Computed values

DFT-PBEsol predicts that Pb3Si11 [I-4m2, #119] (remark: without LO-TO splitting) has a highest phonon wavenumber at q = 0 (without LO–TO splitting) of 464 cm⁻¹.

DFT-PBEsol gives CoPtCu2 [C2/m, #12] a density of states within about 0.4 eV of the Fermi energy of 0.783 states/eV per atom, a spin polarization P close to the Fermi level of -55.71 % and a largest local magnetic moment (spin contribution) of 1.687 Bohr magnetons.

MACE-MPA-0 (machine-learned potential) gives CsLaTe2O8 [P-3m1, #164] a GH of 11.20 GPa, a polycrystalline Young's modulus (Hill) of 27.52 GPa, an elastic stiffness constant C11 of 44.83 GPa, an elastic stiffness constant C12 of 22.78 GPa, an elastic stiffness constant C13 of 5.95 GPa and an elastic stiffness constant C33 of 17.72 GPa.

DFT-PBEsol gives CaSnS2 [P4/mmm, #123] (remark: without LO-TO splitting) a highest phonon wavenumber at q = 0 (without LO–TO splitting) of 229 cm⁻¹.

PBEsol on HSE06 bands + SOC gives SrCaTe2 [P4/mmm, #123] a directionally averaged electron mobility at 300 K of 65.80 cm²/Vs, an ab-plane electron mobility μe at T = 300 K of 64.75 cm²/Vs, a μn (∥ c, T = 300 K) of 67.89 cm²/Vs, a μh (300 K, directional average) of 50.98 cm²/Vs, a μh in the basal plane at 300 K of 51.58 cm²/Vs and an out-of-plane (c-axis) hole mobility at 300 K of 49.78 cm²/Vs.

DD-RSH-CAM predicts that PbMnF6 [R-3, #148] has a largest local magnetic moment (spin contribution) of 3.127 Bohr magnetons.

DFT-r2SCAN gives MgTi2Rh [P4mm, #99] (P = 6 GPa) (remark: without LO-TO splitting) a highest phonon wavenumber at q = 0 (without LO–TO splitting) of 331 cm⁻¹.

r²SCAN+SOC predicts that SrHfCu4Al2 [P-6m2, #187] has a volume of 17.7 Å³ per atom.

optB88-vdW predicts that Ta5Ru [Cmmm, #65] has a density of states within about 0.2 eV of the Fermi energy of 0.813 states/eV per atom.

DFT-HSE06 gives Mo2B [P-31m, #162] a theoretical bandgap of 0.00 eV. Experimentally, Mo2B (I4/mcm) has a band gap of 0 eV (a metal, no gap).

DFT-PBEsol gives Ca2Ga4Se7S [Pm, #6] a mean electronic dielectric constant ε∞ of 7.336 and a directionally averaged long-wavelength refractive index of 2.708.

optB88-vdW predicts that moganite (SiO2) [C2/c, #15] ((010) biaxial strain, ε∥ = +1.5%, ε⊥ = 0) has a theoretical minimum direct band gap of 5.923 eV. When unstrained SiO2 (P42/mnm) is measured, the optical gap is 8.75 eV (single crystal, 290 K, optical absorption threshold).

r²SCAN+D3(BJ) predicts that CdI2-type SiS2 has a volume of 18.1 Å³ per atom. Experimentally, SiS2 (I-42d) has a volume of 21.34 Å³/atom (diffraction).

rVV10 gives Sc4Se3SCl4 [Fmm2, #42] ((001) in-plane biaxial strain of -2%) a volume of 23.9 Å³ per atom.

GFN1-xTB (tight binding) gives Al2PAs [R-3m, #166] a bulk elastic modulus of 88 GPa.

DFT-PBEsol gives RbICl2 [P6_3/mmc, #194] an elastic stiffness constant C44 of -0.16 GPa.

PBEsol+DMFT gives HfVI6 [P-31m, #162] (remark: not the ground state) a theoretical bandgap of 1.42 eV.

DFT-PBEsol gives CdO [Pm-3m, #221] a density of states within about 0.2 eV of the Fermi energy of 0.293 states/eV per atom, an avg. Fermi velocity vF of 1.593 10⁵ m/s and an energy relative to wurtzite of 321.3 meV atom⁻¹.

r²SCAN+D3(BJ) gives Bi4Te4I3Cl [Cm, #8] a Te-site bond length averaged over the 3 nearest neighbours of 3.032 Å.

DFT (LDA) gives In3SnPb2Sb3 [R3] a density of states within about 0.4 eV of the Fermi energy of 0.420 states/eV per atom.

DFT-r2SCAN predicts that CsNaC2 [Pmmn, #59] has a low-frequency dielectric constant of 7.0.

SOGGA gives GaAlP2 [R-3m, #166] ((0001) biaxial strain, ε∥ = +3%, ε⊥ = 0) (remark: without LO-TO splitting) a highest phonon wavenumber at q = 0 (without LO–TO splitting) of 446 cm⁻¹.

DFT-HSE06 gives Hg4SiGe3Te4 [P3m1, #156] ((0001) in-plane biaxial strain of -1.5%) (remark: doubtful) an energy difference ΔE with respect to the unstrained lattice of 1.539 meV atom⁻¹.

rVV10 gives KSnHI2 [P21/m] an average distance from the H site to its first coordination shell of 1.876 Å.

DFT-r2SCAN predicts that WC-type MoN [P-6m2, #187] (sheared by +2.25% between the [1-100] and [11-20] axes) has a mean distance to the closest neighbouring atom of 2.169 Å, a shortest N–neighbor distance in the first coordination shell of 2.169 Å and a first-shell N bond distance (max.) of 2.189 Å.

DFT-PBEsol gives PdAuO2 [P6_3/mmc, #194] a volume of 14.1 Å³ per atom.

HSE06+D3(BJ) predicts that WRe2S5Te [Cm, #8] (remark: doubtful) has a theoretical bandgap of 0.40 eV.

DFT-r2SCAN predicts that AlBN2 [P3m1, #156] ((0001) in-plane biaxial strain of -1%) has a cell parameter a of 2.829 Å, a c-axis lattice parameter of 4.664 Å, a D_calc of 3.381 g cm⁻³, a mean distance to the closest neighbouring atom of 1.636 Å, a shortest Al–neighbor distance in the first coordination shell of 1.787 Å and a first-shell Al bond distance (max.) of 1.882 Å.

DFT (LDA) predicts that HgZn3Se4 [R3m, #160] has a volume of 23.3 Å³ per atom.

rVV10 predicts that SbSe [P-3m1, #164] has a volume of 29.0 Å³ per atom.

vdW-DF-cx gives HfGeN2O [I4mm, #107] (with the lattice vectors of HfZrN2O) a density of states within about 0.2 eV of the Fermi energy of 0.075 states/eV per atom.

optPBE-vdW predicts that NaLi3Be2Te4 [Cm] has a volume of 23.5 Å³ per atom.